Simulation summary

Experiment gives Li9Al4 (C2/m) a = 18.916, b = 4.504, c = 5.425 Å (298 K, X-ray diffraction, on the paper's own axes).
Q: What does DFT (PBEsol) give for Li9Al4 (C2/m, monoclinic)?
A: The lattice constant a is 18.64 Å, the lattice constant b is 4.450 Å, the lattice constant c is 5.376 Å, the density is 1.316 g/cm³, the mean distance to the nearest neighbour is 2.694 Å and the β of the conventional cell is 105.4 °.

Task: estimate the DFT (PBEsol) result for Sb substituting for Ir in IrS2 (Pa-3) (12.5% Sb).
Answer: density of states within about 0.4 eV of the Fermi level 0.589 states/eV per atom

Q: What does DFT (PBE) give for a neutral Al vacancy defect (VAl) (next to 1 In and 3 Se) in a sheet of Al2InGaSe4 (32-atom cell)?
A: The work function is 5.70 eV.

Task: estimate the PW91 result for MoAl2(010) (Cmmm, orthorhombic) (6.1 Å film) (remark: doubtful: it includes the strain energy of another functional's geometry).
Answer: surface energy 1.81 J/m²

Q: What does r2SCAN meta-GGA give for a (001) slab of stranskiite (CuZn2As2O8) (18.8 Å film)?
A: The surface energy is 0.38 J/m².

When Al2O3 (phase not stated) is measured, the electron affinity is 1.35 eV.
Task: estimate the PBE+D3(BJ) result for the (001) surface of θ-Al2O3 (C2/m) (21.9 Å film).
Answer: electron affinity 3.87 eV

Experimentally, CoSi (P213) has a work function of 4.87 eV (polycrystal).
Q: What does DFT (PBEsol) give for ε-cobalt monosilicide(001) (6.6 Å film)?
A: The work function is 4.65 eV.

Experiment gives Ag (Fm-3m) a mean surface energy of 1.14 J/m² (crystal-vapor).
Task: estimate the DFT (PBEsol) result for face-centered cubic silver(111) (14.4 Å film) (remark: doubtful: it includes the strain energy of another functional's geometry).
Answer: surface energy 0.96 J/m²